| Formula | Symmetry | Case | Functional | Remark | Result | expt. |
|---|---|---|---|---|---|---|
| LuNbP2I2 | Pm | +3% biaxial strain in the (100) plane | HSE06@PBE | - | calculated E<sub>g</sub> 1.79 eV | - |
| strontium vanadium oxide (Sr<sub>5</sub>V<sub>4</sub>O<sub>15</sub>) | P-3m1 | - | r²SCAN | - | largest local spin magnetic moment μ<sub>spin</sub> 0.000 Bohr magnetons | - |
| RbCdGeAs2 | P-1 | -1.2% uniaxial strain along [100] | GGA-PBE | - | calculated E<sub>g</sub>^dir 0.788 eV | - |
| Ir-Al compound IrAl<sub>3</sub> | Pmm2 | - | GGA-PBEsol | - | D(E) averaged from about 0.2 eV below to about 0.2 eV above E<sub>F</sub> 0.240 states/eV per atom; average v<sub>F</sub> 4.896 10⁵ m/s; G<sub>VRH</sub> 48.54 GPa; E<sub>Hill</sub> 132.0 GPa; Voigt-Reuss-Hill Poisson ratio ν<sub>VRH</sub> 0.360; isotropic aggregate V<sub>P</sub> 5.301 km s⁻¹ | - |
| GeSi5 | P2/m | on the lattice of SnSi5 | GGA-PBE | - | calculated E<sub>g</sub> 0.63 eV | - |
| Pr-Ni-Cu-Tl compound PrNi<sub>2</sub>Cu<sub>4</sub>Tl<sub>6</sub> | Cmm2 | - | GGA-PBE | - | unit-cell parameter a 5.602 angstrom; b-axis length 9.644 angstrom; length of lattice vector c 9.335 angstrom | - |
| ordered Mn<sub>3</sub>Al<sub>0.5</sub>Ga<sub>0.5</sub>C | P4/mmm | keeping the Mn<sub>6</sub>InGaC<sub>2</sub> lattice | r²SCAN | - | D(E) averaged from about 0.2 eV below to about 0.2 eV above E<sub>F</sub> 0.578 states/eV per atom; spin polarization ratio near the Fermi energy -32.69 %; largest local spin magnetic moment μ<sub>spin</sub> 3.317 Bohr magnetons | - |
| copper(I) gallium oxide (CuGaO<sub>2</sub>) | R3m | (0001) biaxial strain, ε = +3% | MACE-MPA-0 (machine-learned potential) | - | volume per atom 12.9 Å³/atom | unstrained CuGaO2 (R-3m): volume = 11.32 Å³/atom (diffraction) |
| magnesium dibromide (MgBr<sub>2</sub>) | - | isolated sheet | TPSS | - | electron affinity 2.70 eV | - |
| manganese selenophosphate (MnPSe<sub>3</sub>) | - | isolated sheet | DFT-LDA | - | unit-cell parameter a 6.098 angstrom; average nearest-neighbor distance 2.307 angstrom; height difference Δz between the highest and lowest atoms 2.906 angstrom | - |
| Al<sub>2</sub>Ga<sub>2</sub>N<sub>2</sub>AsP | P2 | - | MACE-MPA-0 (machine-learned potential) | doubtful: it relaxed to a cell whose proportions differ from the given one's by over 8% | volume per atom 15.8 Å³/atom | - |
| InGa3N4 | Cm | +1% biaxial strain in the (100) plane | HSE06@PBE | - | calculated E<sub>g</sub>^dir 1.890 eV | In0.25Ga0.75N (alloy, wurtzite, P63mc): band gap = 2.71 eV (film, spectroscopic ellipsometry) |
| ordered Zr<sub>0.5</sub>Ti<sub>0.5</sub>SeTe | P2/m | -2.4% biaxial strain in (001), no Poisson relaxation | PBE+D3(BJ) | - | D(E) averaged from about 0.2 eV below to about 0.2 eV above E<sub>F</sub> 0.309 states/eV per atom; elastic strain energy 10.42 meV atom⁻¹; average in-plane stress (tensile positive) -2.653 GPa | - |
| HgZn2Se3 | Immm | at 7.5 GPa | GGA-PBEsol | - | volume per atom 18.4 Å³/atom | - |
| Ge<sub>5</sub>Si | Imm2 | (001) biaxial strain, ε = -0.75% | GGA-PBEsol | - | lowest ω<sub>opt</sub>(Γ) (< 0 if imaginary) 75.11 cm⁻¹ | - |
| lithium bismuth lead oxide (LiBiPb<sub>2</sub>O<sub>6</sub>) | R3 | -1.5% biaxial strain in (0001), no Poisson relaxation | GGA-PBEsol | - | hole conductivity effective mass (directional harmonic mean) 1.937 m₀; elastic strain energy 5.007 meV atom⁻¹; average in-plane stress (tensile positive) -3.495 GPa | - |
| ordered Cd<sub>1.5</sub>Zn<sub>1.5</sub>As<sub>2</sub> | P-42m | - | PET-OMat-S (machine-learned potential) | - | heat of formation 0.05 eV per atom | - |
| BaPbZr2O6 | P4/mmm | - | GGA-PBEsol | - | volume per atom 14.4 Å³/atom | - |
| hexagonal molybdenum(IV) telluride | - | (0001) biaxial strain, ε = +3% | rev-vdW-DF2 | - | unit-cell parameter a 3.640 angstrom; length of lattice vector c 13.85 angstrom; calculated density 7.339 g cm⁻³; average nearest-neighbor distance 2.753 angstrom; min. Mo–1NN distance 2.753 angstrom; longest Mo bond length in the first coordination shell 2.753 angstrom | unstrained MoTe2 (P63/mmc): density = 7.7 g/cm³; unstrained MoTe2 (hexagonal, P63/mmc): a = 3.52, c = 13.97 Å |
| ordered Sc<sub>0.75</sub>Al<sub>0.25</sub>N | Pm | (010) biaxial strain, ε = -2% | SevenNet-l3i5 (machine-learned potential) | doubtful | volume per atom 12.6 Å³/atom | - |
| tungsten rhenium sulfide (WReS<sub>4</sub>) | - | isolated sheet | GGA-PBEsol | doubtful: it includes the strain energy of another functional's geometry | heat of formation -0.62 eV per atom | - |
| Cd2Au | I4/mcm | - | MACE-MPA-0 (machine-learned potential) | doubtful: the cell is unstable against strain in DFT | elastic modulus C<sub>44</sub> 8.06 GPa | - |
| VSSe | - | sheet | GGA-PBEsol | - | net spin moment 0.27 Bohr magnetons per atom | - |
| copper aluminum chromium sulfide (CuAlCr<sub>4</sub>S<sub>8</sub>) | F-43m | at p = 9 GPa | TASK | - | calculated E<sub>g</sub> 1.07 eV | - |